Calculated properties

crystal  symmetry  case  functional  remark  result  measured
RbAg₂AuSe₂  C2/m, no. 12  -  r²SCAN+D3(BJ)-ATM  -  me* 0.36 m₀  -
Ba₂GdReO₆  Fm-3m, no. 225  -  PBE+U  -  formation enthalpy -3.02 eV/atom  -
Hf₂CTe  P6₃/mmc, no. 194  -  DFT (r2SCAN)  -  second-order elastic constant C33 299.3 GPa; second-order elastic constant C44 114.8 GPa; VRH Poisson's ratio 0.221; speed of sound (longitudinal, polycrystalline) 4.988 km s⁻¹; polycrystalline transverse sound velocity 2.986 km s⁻¹; Debye temperature derived from elastic moduli 379.0 K  -
W₃VSe₈  P-6m2, no. 187  -  rev-vdW-DF2  -  a-axis length 3.311 Å; lattice parameter c 26.04 Å; ρ_calc 8.292 g/cm3; mean distance to the closest neighbouring atom 2.532 Å; shortest bond length from V to its first coordination sphere 2.490 Å; longest center-to-vertex distance in the V coordination polyhedron 2.490 Å  -
Ru₅Si₃  Cmmm, no. 65  -  DFT (r2SCAN)  -  formation enthalpy -0.34 eV/atom  -
Pb₂RuTaO₆  P4/mmm, no. 123  (110) biaxial strain, ε = -1%  OFR2  -  D(E) averaged from about 0.2 eV below to about 0.2 eV above EF 0.258 states/eV per atom; near-EF spin polarization -67.10 %; maximum spin magnetic moment on a single atom 0.748 μB  -
Ca3SiO  Pnma  -2.25% uniaxial strain along [100]  r²SCAN+rVV10  -  computed minimum direct energy gap 0.257 eV  unstrained Ca3SiO (Pnma): band gap = 0.87 eV (powder, diffuse reflectance)
NiPtIr12  P-1  -  PET-OMat-S (machine-learned potential)  -  mean atomic volume 14.4 Å³ per atom  -
TiSe  Pnma  -  LAK  doubtful: it includes the strain energy of another functional's geometry  formation enthalpy -1.08 eV/atom  TiSe (phase not stated): formation enthalpy = -222 kJ/mol, or -1.15 eV/atom (298.15 K, provisional value, uncertainty 42 kJ/mol, phase homogeneity range uncertain, calorimetry)
Hf₃NbN  Pm-3m, no. 221  -  TM  -  D(E) averaged from about 0.2 eV below to about 0.2 eV above EF 0.542 states/eV per atom  -
Zr₄Pt₂NiPd  Pm, no. 6  (001) biaxial strain, ε = -0.8%  r²SCAN-L  -  computed band-gap energy 0.00 eV  -
YCdAl4  F-43m  -  SevenNet-0 (machine-learned potential)  without LO-TO splitting  ω_max(Γ) 336 cm^-1  -
MnCo2Ge  Fm-3m  -3% biaxial strain in the (001) plane  PBEsol+DMFT  -  computed band-gap energy 0.00 eV  unstrained MnCo2Ge (L21 Heusler, Fm-3m): band gap = 0 eV (metallic, no gap)
CoPt2Ni6  C2/m  -  SevenNet-0 (machine-learned potential)  without LO-TO splitting  ω_max(Γ) 259 cm^-1  -
C18Br6  Fdd2  at 3 GPa  r²SCAN+D3(BJ)  -  longest center-to-vertex distance in the C coordination polyhedron 1.383 Å; (V − V0)/V0 -14.53 %  -
AcMnTeO₆  P-31m, no. 162  -  HSE03  not the ground state  computed band-gap energy 0.00 eV  -
Ru₂CuAl₆  C2/c, no. 15  -  r²SCAN+D3(BJ)  -  D(E) averaged from about 0.4 eV below to about 0.4 eV above EF 0.444 states/eV per atom  -
Pd₂Pt₃Ni₂  I4mm, no. 107  fixed Co₂Pt₃Ni₂ cell  DFT (r2SCAN)  -  net magnetization 0.38 μB/atom  -
C₇H₃ClN₂O₂  P-1, no. 2  -  TASK  -  computed minimum direct energy gap 3.299 eV  -
TaPt  Pm-3m, no. 221  -  DFT-PBEsol  doubtful: the cell is unstable against strain in DFT  second-order elastic constant C11 126.7 GPa; second-order elastic constant C12 318.7 GPa; second-order elastic constant C44 37.85 GPa  -
C8H7BrS2  P-1  -  DFT (LDA)  -  hole effective mass (harmonic mean over directions) 2.501 m₀  -
Y₄GeBiSe₂  Imma, no. 74  (001) biaxial strain, ε = -3%  PET-MAD-S 1.6 (machine-learned potential)  -  E_strained − E_unstrained 26.78 meV per atom; avg. in-plane stress (+ = tension) -5.924 GPa  -
Re₂AlGaSi₂  I-4m2, no. 119  -  PET-OMAD-S (machine-learned potential)  -  shear modulus (VRH average) 145.2 GPa; VRH Young's modulus 351.4 GPa; Γ-point frequency of the computational cell's topmost phonon branch 465.8 cm^-1; ΔE vs. P4mm order 5.450 meV per atom; VRH Poisson's ratio 0.210; speed of sound (longitudinal, polycrystalline) 6.058 km s⁻¹  -
TaNiCo₄  F-43m, no. 216  -  DFT (r2SCAN)  -  D(E) averaged from about 0.2 eV below to about 0.2 eV above EF 1.178 states/eV per atom; near-EF spin polarization -59.50 %; maximum spin magnetic moment on a single atom 1.746 μB  -
FeNiSe  P-3m1, no. 164  -  HSE06+D3(BJ)  doubtful: it includes the strain energy of another functional's geometry  formation enthalpy -0.29 eV/atom  -
NbW₈  I4/mmm, no. 139  -  PET-OMat-S (machine-learned potential)  -  formation enthalpy -0.03 eV/atom  -
3R-Lu₂CCl₂  -  uniaxially strained by +1% along [1-100]  rev-vdW-DF2  -  E_strained − E_unstrained 0.837 meV per atom; uniaxial stress (tension positive) 1.434 GPa  -
MgZrF₆  P4/mmm, no. 123  (001) biaxial strain, ε = +0.8%  hybrid DFT (HSE06)  -  computed band-gap energy 1.81 eV  -
TaRuCo₂  P4/mmm, no. 123  uniaxially strained by -1.2% along [100]  PET-OMAD-S (machine-learned potential)  without LO-TO splitting  ω_max(Γ) 251 cm^-1  -
V₃CrN₄  R-3m, no. 166  -  SevenNet-l3i5 (machine-learned potential)  without LO-TO splitting  ω_max(Γ) 567 cm^-1  -
ZrNb₄Co  P4/mmm, no. 123  -  r²SCAN+rVV10  -  formation enthalpy 0.12 eV/atom  -
CaOF  C2/m, no. 12  -  HSEsol+SOC  -  Debye temperature derived from elastic moduli 541.1 K  -